Simulation summary

Crystal & Symmetry & System & experiment & Theory & Remark & Result \\
\hline
Sn2BiNbO6 & - & sheet, +3.2% biaxial strain in its plane & - & GGA-PBEsol & - & calculated lowest direct bandgap 2.703 eV \\
tellurium-I & - & +2% biaxial strain in the (0001) plane, other dimensions held & unstrained Te (P3121): band gap 0.33 eV & PBE+D3(BJ) & doubtful: the gap is so narrow that the bands may be crossed or inverted & calculated band gap 0.05 eV \\
SiSn & P63mc & +1% uniaxial strain along [1-100] & - & PET-MAD-S 1.6 (machine-learned potential) & - & V/N 27.5 Å3/atom \\
manganese diboride & P6/mmm, #191 & +0.8% biaxial strain in the (0001) plane & unstrained MnB2 (AlB2 type, P6/mmm): saturation moment per atom 0.0833 μB (bulk magnetic measurements) & GGA-PBE & - & magnetic moment per atom 0.00 μB/atom \\